DFT results

Formula, Space group, System, Method, Result, experiment
elemental tin (Sn), "I4_1/amd, no. 141", -, r2SCAN, atomic volume 35 Å³ per atom, Sn (I4/mmm): volume = 29.51 Å³/atom (diffraction)
zirconium titanate (ZrTiO4), "C2, no. 5", -, SevenNet-l3i5+D3(BJ) (machine-learned potential), enthalpy of formation -3.2 eV per atom, ZrTiO4 (Pbcn): formation enthalpy = -2024.1 kJ/mol (298 K)
InGa4As5, "I-4, no. 82", "(1 0 0) surface plane, 18.2 Å film", LDA, ionization potential (IP) 5.1 eV, -
GeNiSi, "F-43m, no. 216", "(1 1 0) surface plane, 5.9 Å film", LDA, density of states within about 0.2 eV of the Fermi energy 0.540 states/eV per atom, -